Computed values

formula; space group; case; expt.; theory; remark; net magnetization [μ_B/atom]
orthorhombic MnPd11; Immm; +1.6% (001) biaxial strain, out-of-plane dimension fixed; -; r2SCAN meta-GGA; not the ground state; 0.68
NpPSe; P4/nmm; -; -; WC; -; 1.14
FeRh2Ga; P4/mmm; -; -; r²SCAN+rVV10; -; 1.11
L12 CrPt3; Pm-3m; -; net moment 0.63 μB/atom (from the magnetisation, on an annealed alloy); r²SCAN+SOC; -; 0.75
CoNi2Si2; I4/mmm; -; -; DFT (PBEsol); -; 0.09
Hf2Ir2Co2InPb; P-4m2; -; -; DFT (PBEsol); -; 0.37
D019 Mn3Ge; -; ε = +1.5% along [0001], all other strain components zero; unstrained Mn3Ge (D0_22, I4/mmm): saturation moment per atom 0.23 μB (298 K, composition Mn3.4Ge); LAK; -; 2.72
cubic IrMn7; Fm-3m; -; -; PBEsol+SOC; doubtful; 0.10
rhombohedral TiIn2AlO6; R3; +2% (0001) biaxial strain, out-of-plane dimension fixed; -; DFT-LDA; -; 0.08
tetragonal KNaMnH6; P4_2/mmc; -; -; HSE06+SOC; -; 0.33
TiPtIn; P-62m; -; -; DFT-LDA; -; 0.00
orthorhombic YInRu2O7; Imma; -; -; HSEsol; not the ground state; 0.36